Calculated properties

* body-centered cubic Mo, at 5 GPa: r²SCAN average volume per atom 15.4 Å3/atom [expt.: Mo (Im-3m) at ambient pressure: volume 15.57 Å³/atom (diffraction)]
* 3C-SiC (F4̄3m, cubic), at 2 GPa: GGA-PBE average volume per atom 10.4 Å3/atom [expt.: SiC (F-43m) at ambient pressure: volume 10.35 Å³/atom (diffraction)]
* In (I4/mmm, tetragonal), +1% biaxial strain in the (001) plane: GGA-PBEsol average volume per atom 25.8 Å3/atom [expt.: unstrained In (I4/mmm): volume 25.49 Å³/atom (diffraction)]
* cubic ReO₃, at 10 GPa: MACE-MPA-0 (machine-learned potential) average volume per atom 13.1 Å3/atom [expt.: ReO3 (Pm-3m) at ambient pressure: volume 13.02 Å³/atom (diffraction)]
* Sr₄TeO₃ (Pm3̄m, cubic): DFT-LDA average volume per atom 22.2 Å3/atom
* alpha-Hf: PET-OMAD-S (machine-learned potential) average volume per atom 21.7 Å3/atom [expt.: volume 22.38 Å³/atom (diffraction)]
* MgZnAl₄O₈ (F4̄3m, cubic): rigid-ion Morse (force field) average volume per atom 9.4 Å3/atom
* CsCl-type CsBr (Pm-3m), at 4 GPa: PET-OMAD-S (machine-learned potential) average volume per atom 32.2 Å3/atom
* GaAlN₂ (R3m, rhombohedral), -1.6% biaxial strain in the (0001) plane: GGA-PBEsol average volume per atom 10.7 Å3/atom
* wurtzite BN, -3.6% biaxial strain in the (10-10) plane: r²SCAN average volume per atom 5.5 Å3/atom [expt.: unstrained BN (F-43m): volume 5.91 Å³/atom (diffraction)]
* LiPdGa₂ (Fm3̄m, cubic): PET-OMAD-S (machine-learned potential) average volume per atom 14.1 Å3/atom [expt.: volume 13.87 Å³/atom (diffraction)]
* fcc Cu, -1.6% biaxial strain in the (001) plane: GGA-PBE average volume per atom 11.9 Å3/atom [expt.: unstrained Cu (Fm-3m): volume 11.81 Å³/atom (diffraction)]
* cubic BP, at 8 GPa: GFN1-xTB (tight binding) average volume per atom 11.4 Å3/atom [expt.: BP (F-43m) at ambient pressure: volume 11.77 Å³/atom (diffraction)]
* PtRhCu₂ (I4̄m2, tetragonal): MACE-MPA-0 (machine-learned potential) average volume per atom 13.5 Å3/atom
* Zn2STe (P3m1), -3% biaxial strain in the (0001) plane: Stillinger-Weber (force field) average volume per atom 23.6 Å3/atom
* 9R Li: GGA-PBEsol average volume per atom 20.2 Å3/atom [expt.: volume 21.06 Å³/atom (20 K, diffraction)]
* Mg₆BiSb₃ (Cm, monoclinic): GGA-PBEsol average volume per atom 26.2 Å3/atom
* cubic HgTe (F4̄3m, cubic), at 4 GPa: PBEsol+D3(BJ) average volume per atom 31.0 Å3/atom [expt.: HgTe (F-43m) at ambient pressure: volume 33.70 Å³/atom (diffraction)]
* AgCuAl (P3m1, trigonal): DFT-LDA average volume per atom 14.2 Å3/atom
* beta-Pt₂Si: GGA-PBEsol average volume per atom 14.4 Å3/atom [expt.: Pt2Si (I4/mmm): volume 15.49 Å³/atom (diffraction)]
* γ-TiAl (P4/mmm), at 4 GPa: EAM (force field) average volume per atom 16.3 Å3/atom
* C15 ZrZn₂, -3% uniaxial strain along [001]: GGA-PBEsol average volume per atom 15.9 Å3/atom [expt.: unstrained ZrZn2 (Fd-3m): volume 16.86 Å³/atom (diffraction)]
* cubic perovskite CsCaBr₃: GGA-PBEsol average volume per atom 35.8 Å3/atom
* LiMg₂P₂ (I4/mmm, tetragonal): r²SCAN average volume per atom 19.8 Å3/atom
* CsCl-type ZrRu: r²SCAN average volume per atom 17.4 Å3/atom [expt.: volume 17.21 Å³/atom (diffraction)]
* hcp Mg (P6₃/mmc, hexagonal), +0.5% biaxial strain in the (0001) plane: r²SCAN average volume per atom 22.8 Å3/atom [expt.: unstrained Mg (P63/mmc): volume 23.24 Å³/atom (diffraction)]
* B20 PtAl (P2₁3, cubic), at 6 GPa: r²SCAN average volume per atom 14.1 Å3/atom
* AlIn3Sb4 (P-43m): DFT-LDA average volume per atom 31.8 Å3/atom
* sulvanite-type Cu₃NbSe₄: r²SCAN average volume per atom 22.8 Å3/atom
* luzonite Ga3AlAs4 (P-43m): GFN1-xTB (tight binding) average volume per atom 23.4 Å3/atom
* B2 CuPd: optB88-vdW average volume per atom 13.9 Å3/atom [expt.: volume 13.34 Å³/atom (diffraction)]
* Cu₂O (Pn3̄m, cubic), at 15 GPa: r²SCAN average volume per atom 11.7 Å3/atom [expt.: Cu2O (Pn-3m) at ambient pressure: volume 12.97 Å³/atom (diffraction)]